Calculated properties

PBEsol gives Cu2ZnGeTe4 in I-4 an enthalpy of formation of -0.14 eV atom⁻¹. r²SCAN+D3(BJ) predicts that SeIBr in No. 1 has an atomic volume of 37.3 Å3/atom. HSE06 gives Ga$_2$AgNaTe$_4$ in No. 82 ((001) biaxial strain, ε = -1.5%) an out-of-plane strain normal to (001) of 2.229 %. HSE06 predicts that beta-Co$_2$As$_2$O$_7$ in No. 12 (10 GPa) (remark: without LO-TO splitting) has a highest optical phonon frequency at Γ of 1081 1/cm. SG4 gives Cr$_2$V in No. 227 (remark: without LO-TO splitting) a highest optical phonon frequency at Γ of 480 1/cm. PBEsol gives Ga$_5$In$_3$P$_2$As$_6$ in No. 160 (+1.2% [1-100]/[0001] shear strain) (remark: without LO-TO splitting) a highest optical phonon frequency at Γ of 348 1/cm. SevenNet-l3i5 (machine-learned potential) predicts that Ga$_2$Na$_2$SeTe$_3$ in No. 5 (remark: without LO-TO splitting) has a highest optical phonon frequency at Γ of 222 1/cm. r²SCAN+rVV10 predicts that Zr$_5$S$_2$Se$_6$Te$_2$ in No. 156 has a DOS within ~0.4 eV of E$_F$ of 0.212 states/eV per atom, a Voigt–Reuss–Hill shear modulus of 22.20 GPa, an E$_{VRH}$ of 54.31 GPa, an elastic stiffness constant C$_{11}$ of 108.1 GPa, an elastic stiffness constant C$_{12}$ of 23.11 GPa and an elastic stiffness constant C$_{13}$ of 9.50 GPa. SevenNet-0+D3(BJ) (machine-learned potential) predicts that BaTiP2O8 in P-3m1 has a lowest zone-centre optic mode frequency (negative when imaginary) of -95.16 1/cm. SCAN+rVV10 predicts that ZnNi$_6$Ta in No. 187 has an enthalpy of formation of -0.19 eV atom⁻¹. r²SCAN+SOC gives InAlTe3 in Cc an enthalpy of formation of -0.50 eV atom⁻¹. optB86b-vdW gives TiZrHfSSe$_5$ in No. 1 (remark: doubtful: it includes the strain energy of another functional's geometry) a formation energy referenced to the Cm phases of Hf$_2$ZrSSe$_5$ and ZrTi$_2$SSe$_5$ of 6.619 meV atom⁻¹. r²SCAN+D3(BJ) predicts that ZnTiO3 in Cmc21 (+1.5% uniaxial strain along [010]) has a mean high-frequency relative permittivity of 5.488 and an orientationally averaged refractive index in the long-wavelength limit of 2.343. r2SCAN predicts that rocksalt CdS has an atomic volume of 20.3 Å3/atom. Measurements on CdS (F-43m) find a volume of 24.81 Å³/atom (diffraction). PBEsol gives TlAsSe2 in R3m (in the TlAsTe2 lattice) a lowest zone-centre optic mode frequency (negative when imaginary) of -31.19 1/cm. r2SCAN predicts that AlY$_3$ in No. 221 has an enthalpy of formation of -0.21 eV atom⁻¹.